crystal & space group & system & functional & result & measured \\
\hline
D022 Pd$_{3}$In & - & - & r2SCAN & unit-cell parameter a 4.121 Å; length of lattice vector c 7.566 Å & a = 4.1, c = 7.476 Å \\
lithium orthoniobate & I-43m & - & r2SCAN & unit-cell parameter a 8.386 Å & a = 8.433 Å (cubic, powder X-ray diffraction) \\
Re1 Se8 W3 & Pmm2 & Nb-on-W substitution (site 3 of 3), 1 of 6 replaced & r²SCAN+D3(BJ) & unit-cell parameter a 3.343 Å; b 12.75 Å; length of lattice vector c 5.740 Å; mean distance between the dopant and its 6 nearest neighbours 2.565 Å; volume change per atom -0.466 % & - \\
Au$_{2}$Cu & - & (001)-cut slab, about 11 Å thick & PBEsol & unit-cell parameter a 2.819 Å; average distance from each atom to its closest neighbor 2.657 Å; distance between the outermost atomic planes 9.231 Å & - \\